Within DFT (LDA), S₅SeZr₃ (R3, no. 146) (ε_biax = -0.5% in the (0001) plane) is found to have a volume of 21.3 Å³ per atom.

Na2InGaH4 (Amm2) was studied in PBEsol+D3, where its volume equals 15.5 Å³ per atom.

Within DFT (LDA), AgBa₂CuP₂ (P6̄m2, no. 187) is found to have a volume of 23.3 Å³ per atom.

Within SCAN, Ag₂HfLiNaS₄ (P4̄2m, no. 111) (ε_biax = -1% in the (001) plane) is found to have a volume of 23.9 Å³ per atom.

In2Ga3NAs4 (R3m) was studied in r2SCAN+rVV10, where its volume equals 22.0 Å³ per atom.

full-Heusler LiPd₂Si was studied in SCAN, where its volume equals 12.6 Å³ per atom.

C₂Hf₃N₂Zr (P6̄m2, no. 187) was studied in DFT-PBEsol, where its volume equals 11.9 Å³ per atom.

Au₂BiGe₂Sb (Pm, no. 6) was studied in DFT (r2SCAN), where its volume equals 22.7 Å³ per atom.

Cd₂SSe₄Zn₃ (R3m, no. 160) was studied in PET-OMat-S (machine-learned potential), where its volume equals 25.3 Å³ per atom.

Within TM, Ge₂Ir₂Sm (I4/mmm, no. 139) (remark: doubtful: the cell isn't fully relaxed) is found to have a volume of 17.8 Å³ per atom.

Within DFT-PBEsol, FrO₂Sc (I4̄2d, no. 122) is found to have a volume of 20.9 Å³ per atom.

Within hybrid DFT (HSE06), Cs3RbAu2P2 (Pm) is found to have a volume of 34.9 Å³ per atom.

Pb₃SeTe₂ (Immm, no. 71) (ε_biax = -1% in the (001) plane) was studied in SevenNet-l3i5 (machine-learned potential), where its volume equals 33.2 Å³ per atom.

CaCd₂Se₄Zn (R3m, no. 160) was studied in r2SCAN+D3(BJ), where its volume equals 28.2 Å³ per atom.

indium(I) selenide (In₂Se) (P3̄m1, no. 164) was studied in TM, where its volume equals 25.7 Å³ per atom.

AgZn (P3̄m1, no. 164) was studied in r2SCAN+SOC, where its volume equals 15.8 Å³ per atom. As measured, AgZn (Pm-3m) has a volume of 15.72 Å³/atom (diffraction).

Within PET-OMAD-S+D3(BJ) (machine-learned potential), Cd4Zn2Se3STe2 (C2) is found to have a volume of 26.4 Å³ per atom.

Within GFN1-xTB (tight binding), Pb3CdSe4 (C2/m) (-1.5% biaxial strain in the (010) plane) is found to have a volume of 25.2 Å³ per atom.

Br₂HgI₂Pb (C2/m, no. 12) was studied in r2SCAN+D3(BJ), where its volume equals 36.2 Å³ per atom.

HgInSc₂ (Fm3̄m, no. 225) was studied in DFT-PBEsol, where its volume equals 21.3 Å³ per atom.

Al2PSb (P3m1) (+3% uniaxial strain along [11-20]) was studied in DFT (r2SCAN), where its volume equals 25.1 Å³ per atom.

Within optB88-vdW, Al₃PdZr₂ (R3̄m, no. 166) ([11̄00] axis strained uniaxially by +1.5%) is found to have a volume of 17.8 Å³ per atom.

GdNSn (P4/nmm, no. 129) (at a pressure of 2 GPa) was studied in DFT-PBEsol, where its volume equals 20.4 Å³ per atom.

Within r2SCAN+SOC, BaCuGe (P-6m2) is found to have a volume of 26.0 Å³ per atom.

HgTe₈Zn₇ (P3m1, no. 156) was studied in Stillinger-Weber (force field), where its volume equals 29.0 Å³ per atom.

zirconium molybdate (ZrMo₂O₈) (Pmn2₁, no. 31) ([001] axis strained uniaxially by -1%) was studied in DFT (r2SCAN), where its volume equals 18.1 Å³ per atom. Experimentally, unstrained ZrMo2O8 (Pmn21) has a volume of 17.87 Å³/atom (diffraction).

Within r2SCAN+D3(BJ), β-GaS (P63/mmc) (+1.5% uniaxial strain along [0001]) is found to have a volume of 21.7 Å³ per atom. Measurements on unstrained GaS (P63/mmc) find a volume of 21.57 Å³/atom (diffraction).

Ge2Sn4Se5Te (P3m1) (-0.5% biaxial strain in the (11-20) plane) was studied in TPSS, where its volume equals 26.6 Å³ per atom.

Within DFT-PBEsol, MgO₂Zn (P3m1, no. 156) ([0001] axis strained uniaxially by +3%) is found to have a volume of 12.0 Å³ per atom.

CdO₅SiSn (C2/c, no. 15) was studied in r2SCAN+SOC, where its volume equals 12.2 Å³ per atom.

Within SCAN+rVV10, CdNaP (F4̄3m, no. 216) is found to have a volume of 21.1 Å³ per atom.

Within DFT-PBEsol, AlH₅K₂ (P4/mmm, no. 123) is found to have a volume of 14.9 Å³ per atom.